Calculations on rhombohedral Y3ScO6 (R-3) with PBEsol yield a cell volume per atom of 14 Å³/atom.
With r²SCAN+rVV10, we obtain for cubic Ni3PdIn4 (Im-3m) a cell volume per atom of 16 Å³/atom.
In experiments on LaScO3 (Pnma), the band gap is 6.0 eV (onset of optical conductivity). With DD-RSH-CAM, we obtain for orthorhombic LaScO3 a theoretical band gap Eg of 7.4 eV.
With HSE06, we obtain for monoclinic Hg3In3As2PSe3 (Cm) a directionally averaged hole effective mass (harmonic mean) of 0.120 mₑ and an enthalpy of mixing ΔH_mix from the R3m end members HgInAsSe and HgInPSe of -0.284 meV/atom.
Calculations on trigonal BaPtBiO6 (P312) with PBEsol yield an electronic density of states near the Fermi level (within about 0.2 eV) of 0.830 states/eV per atom, a modulus of rigidity (Hill average) of 30.84 GPa, a Young's modulus (Voigt–Reuss–Hill average) of 82.60 GPa, an elastic stiffness c11 of 159.6 GPa, an elastic stiffness c12 of 95.41 GPa and an elastic stiffness c13 of 54.88 GPa.
With r2SCAN, we obtain for tetragonal BaLaAgO4 (I4mm) a min. optical phonon freq. at Γ (imag. as negative) of -39.25 1/cm.
Calculations on cubic ordered Mg0.75Hg0.25Te (P-43m) with HSE06 yield a theoretical band gap Eg of 2.0 eV.
Calculations on 2H-WTe2 (P63/mmc) (+0.8% uniaxial strain along [0001]) with r²SCAN+rVV10 (remark: without LO-TO splitting) yield a maximum zone-center phonon frequency (no LO-TO splitting) of 247 1/cm.
Calculations on TaAgPtPd (I-4m2) with SevenNet-0 (machine-learned potential) yield a ΔHf of -0.3 eV atom⁻¹.
Calculations on trigonal ScLaPt2Al2 (P-3m1) with SevenNet-l3i5 (machine-learned potential) yield an incompressibility of 92 GPa.
Calculations on cubic La3YSe4 (Pm-3m) with PBEsol yield a ρ of 6.483 g/cc, a mean NN distance of 2.974 Å, a cell parameter a of 5.948 Å, an average nearest-neighbor distance around La (CN = 6) of 2.974 Å and an average nearest-neighbor distance around Y (CN = 6) of 2.974 Å.
With SevenNet-l3i5 (machine-learned potential), we obtain for monoclinic ScNbO4 (C2/m) a min. optical phonon freq. at Γ (imag. as negative) of 80.09 1/cm.
With r2SCAN, we obtain for monoclinic RbAgTl2BrCl3 (Pm) (at the lattice parameters of RbKTl2BrCl3) a mean NN distance of 2.907 Å and a mean bond length between the Ag site and its 6 nearest neighbours of 3.154 Å.
With MACE-MPA-0 (machine-learned potential), we obtain for tetragonal LaNbO4 (I41/a) ((001) biaxial strain, ε∥ = +1.6%, ε⊥ = 0) a ΔE vs. the undeformed cell of 6.315 meV/atom and an average in-plane normal stress (+ tensile, − compressive) of 4.173 GPa.
As measured, SnSe (Fm-3m) has a volume of 27.27 Å³/atom (diffraction). With r2SCAN, we obtain for rock-salt SnSe (Fm-3m) a cell volume per atom of 27 Å³/atom.
Calculations on chalcopyrite CuInSe2 (I-42d) (+2.4% biaxial strain in the (110) plane) with r2SCAN yield a ΔE vs. the undeformed cell of 9.077 meV/atom and an average in-plane normal stress (+ tensile, − compressive) of 2.441 GPa.